Calculated properties

compound, space group, case, measured, method, result
Sn3SiGe5C9, P31m, +1% biaxial strain in the (0001) plane, -, SevenNet-0 (machine-learned potential), volume 13.7 A^3/atom
KZn4AsO3, P-6m2, -, -, PBE, computed energy band gap 0.00 eV
TiHfNbN3, P3m1, -, -, RPBE, electronic DOS in a window of about ±0.2 eV centered on the Fermi energy 0.387 states/eV per atom
cubic AgRhPtBi, "F-43m, #216", cell parameters taken from LiRhPtBi, -, PBEsol, electronic DOS in a window of about ±0.2 eV centered on the Fermi energy 0.739 states/eV per atom; average band velocity magnitude at EF 4.131 10⁵ m/s
Sr2FeVO6, P4/mmm, at 4 GPa, -, PBEsol, volume 10.8 A^3/atom
corundum-type In2O3, "R-3c, #167", +4.5% [1-100]/[0001] shear strain, unstrained In2O3 (Ia-3): band gap = 2.6 eV, HSE06@PBE, computed lowest direct band-gap energy E_dir 2.659 eV
trigonal Mn2Ni2Ta2O9, "P-3c1, #165", -, -, r2SCAN, largest local magnetic moment (spin contribution) 4.470 Bohr magnetons
cubic V6SiAs, "Pm-3, #200", -, -, WC, electronic DOS in a window of about ±0.2 eV centered on the Fermi energy 1.040 states/eV per atom
trigonal AlScN2, "P3m1, #156", -, -, vdW-DF2, computed energy band gap 0.67 eV
Ga4N, P-43m, -, -, PBE, electronic DOS in a window of about ±0.2 eV centered on the Fermi energy 0.499 states/eV per atom
orthorhombic ZrWMo, "Imma, #74", -, -, PBEsol, longest center-to-vertex distance in the Mo coordination polyhedron 2.670 Å
α-GeTe, "R3m, #160", -, GeTe (Fm-3m): volume = 26.81 Å³/atom (diffraction), PBE, volume 28.7 A^3/atom
rhombohedral Zn2PI, "R3m, #160", at a pressure of 1.5 GPa, -, PBEsol, computed lowest direct band-gap energy E_dir 0.843 eV
GaSe, -, 2D slab, -, PBE+D3, computed energy band gap 1.96 eV
tetragonal CsAgFCl, "P4/mmm, #123", -, -, PBEsol, lowest zone-center optical phonon frequency (negative if imaginary) -152.4 1/cm
hexagonal Sc2GaAlO6, "P-6m2, #187", "-2.25% uniaxial deformation along [1-100], cell otherwise fixed", -, PBEsol, directional harmonic mean hole mass ⟨1/mh*⟩⁻¹ 1.148 m₀; energy difference ΔE with respect to the unstrained lattice 5.474 meV/atom; stress along the uniaxial loading direction (positive for tension) -7.442 GPa